{"formula": "LiMgPtSb", "sg": "F-43m", "xc": "r²SCAN", "density of states within about 0.4 eV of the Fermi energy [states/eV per atom]": 0.110}
{"formula": "BeO", "sg": "Pm-3n", "case": "neutral O interstitial, 48-atom cell, O-rich", "xc": "LAK", "remark": "doubtful: it includes the strain energy of another functional's geometry", "ΔEf [eV]": 1.92}
{"formula": "CaSc4Zn5 intermetallic", "sg": "No. 123", "xc": "GGA-PBEsol", "density of states within about 0.2 eV of the Fermi energy [states/eV per atom]": 0.830}
{"formula": "sodium tantalum nitride NaTaN2", "sg": "No. 122", "case": "(110)-oriented surface, 15.0 Å thin film", "xc": "HSE", "calculated direct gap Eg,dir [eV]": 2.129}
{"formula": "ZnCd5S2Se4", "sg": "No. 157", "xc": "MACE-MPA-0 (machine-learned potential)", "K0 [GPa]": 45}
{"formula": "SrPb2Te3", "sg": "P-3m1", "case": "(10-10) surface, 11.9 Å film", "xc": "r²SCAN", "calculated direct gap Eg,dir [eV]": 0.942}
{"formula": "Mg2Ga intermetallic", "sg": "No. 194", "xc": "GGA-PBEsol", "volume [Å^3/atom]": 20.2, "experimental value": "Mg2Ga (P-62c): volume = 20.15 Å³/atom (diffraction)"}
{"formula": "calcium palladium germanide Ca3PdGe3", "sg": "No. 63", "case": "neutral C_i center, 28 atoms per supercell", "xc": "r²SCAN+D3(BJ)", "density of states within about 0.4 eV of the Fermi energy [states/eV per atom]": 0.296}
{"formula": "MoNi5 intermetallic", "sg": "No. 189", "case": "(10-10)-oriented surface, 3.8 Å thin film", "xc": "r²SCAN+rVV10", "surface energy γ [J m-2]": 3.08}
{"formula": "MgSn4Se5", "sg": "C2/m", "case": "Bi substituting for Sn (site 2 of 2), 1 in 12", "xc": "GAM", "density of states within about 0.4 eV of the Fermi energy [states/eV per atom]": 0.194}
{"formula": "Ba2PdZn3Ga4 intermetallic", "sg": "No. 115", "case": "neutral V_Ga center (site 2 of 3), 30 atoms per supercell, pure elements as reference", "xc": "GGA-PBEsol", "ΔEf [eV]": 1.08}
{"formula": "Mn6N", "sg": "C2/m", "case": "neutral N vacancy, 28-atom cell, Mn-rich", "xc": "GGA-PBEsol", "remark": "doubtful: the cells may be in different spin or electronic states, so their differences needn't come from the stated change", "ΔEf [eV]": -0.28}